With HSE12s, we obtain for a (110) film of Ti2TaBi (about 12 Å thick, with P for the outermost Bi) a calculated band gap of 0.00 eV.
Calculations on Al2Ga3P4As [Cm] with HSE yield a calculated band gap of 2.13 eV.
With r²SCAN, we obtain for the (10$\bar{1}$0) face of In$_{5}$AlAs$_{6}$ [P31m] (6.4 Å film) a calculated band gap of 1.29 eV.
With r²SCAN, we obtain for the (11$\bar{2}$0) face of MgSc$_{2}$Au$_{4}$In [R$\bar{3}$m] (4.7 Å film) a calculated band gap of 0.00 eV.
With HSEsol+SOC, we obtain for Y4CBi2 [Fmmm] a calculated band gap of 0.00 eV.
Calculations on the (10-10) surface of Mn2Ge [P63/mmc] (10.7 Å film) with DFT-LDA yield a calculated band gap of 0.00 eV.
Calculations on CsSrCl3 [P4/mbm] with PBEsol+D4+SOC yield a calculated band gap of 5.22 eV.
With HSE06+D3(BJ), we obtain for Pt$_{3}$PdSe$_{8}$ [R$\bar{3}$m] (remark: doubtful) a calculated band gap of 0.30 eV.
With HSE, we obtain for the (11$\bar{2}$0) face of CaZrP$_{2}$ [R3m] (9.4 Å film) a calculated band gap of 0.22 eV.
Calculations on a (10-10) film of Li3LaAs2 (about 11 Å thick) with HSEsol yield a calculated band gap of 0.68 eV.
With HISS, we obtain for the (110) surface of Y2V2O7 [C2/m] (10.7 Å film) (remark: doubtful: the cells may be in different spin or electronic states, so their differences needn't come from the stated change) a calculated band gap of 2.00 eV.
Calculations on the (0001) face of Ca$_{3}$WN$_{3}$ [P6$_{3}$/m] (12.5 Å film) with GGA-PBEsol yield a calculated band gap of 0.00 eV.
With HSE12s+SOC, we obtain for AgBrCl [P2$_{1}$/m] a calculated band gap of 0.00 eV.
Calculations on the (001) face of YP$_{5}$ [P2$_{1}$/m] (15.5 Å film) with r²SCAN yield a calculated band gap of 0.00 eV.
With r2SCAN+rVV10, we obtain for the (010) face of PtNi$_{2}$B [Cmcm] (8.3 Å film) a calculated band gap of 0.00 eV.
Calculations on orthorhombic AgCNS with TPSS yield a calculated band gap of 2.57 eV. When AgCNS (C2/c) is measured, the band gap is 3.4 eV (powder, nanostructure, diffuse reflectance).
With PBEsol+DMFT, we obtain for the (100) face of Fe$_{2}$Pd$_{8}$Al [C2/m] (6.6 Å film) a calculated band gap of 0.00 eV.
With rMS-RPBEl, we obtain for the (110) surface of Fr2Te3 [Cmc21] (20.8 Å film) a calculated band gap of 1.01 eV.
Calculations on TaNb$_{3}$S$_{8}$ [Imm2] with r2SCAN+D3(BJ) yield a calculated band gap of 0.00 eV.
With r²SCAN, we obtain for the (001) surface of Ba2SnBi2 [Immm] (10.2 Å film) a calculated band gap of 0.00 eV.
Calculations on the (110) face of CrMnRuSb [F$\bar{4}$3m] (4.3 Å film) with HSE yield a calculated band gap of 0.00 eV.
With GGA-PBEsol, we obtain for BaSi2 [P4332] a calculated band gap of 0.00 eV. Experimentally, BaSi2 (Pnma) has a band gap of 1.24 eV (diffuse reflectance).
Calculations on the (001) face of Gd$_{2}$SCl$_{4}$ [C2/c] (10.3 Å film) with HISS yield a calculated band gap of 4.89 eV.
With HSE06+D3, we obtain for a 2D form of WMoS$_{3}$Te [Pm] (2 layers) a calculated band gap of 1.80 eV.